DFT results

According to PET-OMAD-S (machine-learned potential), Mg2Cd in Cmcm has a shear modulus (Hill average) of 17.33 GPa, a Young's modulus (Hill average) of 45.77 GPa, a highest zone-centre vibration of the computed cell of 245.9 cm⁻¹, an energy of mixing from Cd and Mg in the P63/mmc structure of -91.53 meV/atom, a Poisson's ratio (Hill average) of 0.321 and a longitudinal speed of sound in a polycrystal of 3.923 km/s.
According to PET-OMAD-S (machine-learned potential), Ba4Te3Se in Pm-3m has a shear modulus (Hill average) of 16.79 GPa, a Young's modulus (Hill average) of 42.94 GPa, a highest zone-centre vibration of the computed cell of 109.6 cm⁻¹, an energy of mixing from BaSe and BaTe in the Fm-3m structure of 23.14 meV/atom, a Poisson's ratio (Hill average) of 0.279 and a longitudinal speed of sound in a polycrystal of 3.244 km/s.
At the PET-OMAD-S (machine-learned potential) level, rocksalt LiBr in Fm-3m shows a shear modulus (Hill average) of 19.05 GPa, a Young's modulus (Hill average) of 47.11 GPa, an elastic constant C11 of 53.89 GPa, an elastic constant C12 of 17.79 GPa, an elastic constant C44 of 19.74 GPa and a highest zone-centre vibration of the computed cell of 211.0 cm⁻¹. When it is measured, the shear modulus is 15.02 GPa (NaCl structure, polycrystal, 298 K, Voigt-Reuss-Hill average of single-crystal constants, from single-crystal elastic constants), the Young's modulus is 37.67 GPa (NaCl structure, polycrystal, 298 K, Voigt-Reuss-Hill average of single-crystal constants, from single-crystal elastic constants), the C11 is 39.4 GPa (300 K), the C12 is 18.7 GPa (300 K) and the C44 is 19.1 GPa (single crystal, 298 K).
At the GGA-PBEsol level, Ag2BrCl in P4/mmm shows a shear modulus (Hill average) of 9.42 GPa, a Young's modulus (Hill average) of 26.71 GPa, a highest zone-centre vibration of the computed cell of 161.9 cm⁻¹, an energy of mixing from AgCl and AgBr in the Fm-3m structure of 5.808 meV/atom, a Poisson's ratio (Hill average) of 0.418 and a longitudinal speed of sound in a polycrystal of 3.247 km/s.
According to PET-OMAD-S (machine-learned potential), α-ZrSi in Pnma has a shear modulus (Hill average) of 90.11 GPa, a Young's modulus (Hill average) of 220.6 GPa, a Poisson's ratio (Hill average) of 0.224, a longitudinal speed of sound in a polycrystal of 6.649 km/s, a transverse speed of sound in a polycrystal of 3.966 km/s and an elastic Debye temperature of 505.4 K.
According to PET-OMAD-S (machine-learned potential), HgMgS2 in P-4m2 has a shear modulus (Hill average) of 15.99 GPa, a Young's modulus (Hill average) of 43.86 GPa, an elastic constant C11 of 85.66 GPa, an elastic constant C12 of 38.41 GPa, an elastic constant C13 of 50.87 GPa and an elastic constant C33 of 63.43 GPa.
According to GGA-PBEsol, cubic CaKF3 has a shear modulus (Hill average) of 26.85 GPa, a Young's modulus (Hill average) of 68.92 GPa, an elastic constant C11 of 120.4 GPa, an elastic constant C12 of 19.37 GPa and an elastic constant C44 of 17.08 GPa.
According to PET-OMAD-S (machine-learned potential), W2Ge3 in I4/mmm has a shear modulus (Hill average) of 81.56 GPa, a Young's modulus (Hill average) of 215.1 GPa, an elastic constant C11 of 306.0 GPa, an elastic constant C12 of 151.3 GPa, an elastic constant C13 of 129.7 GPa and an elastic constant C33 of 347.6 GPa.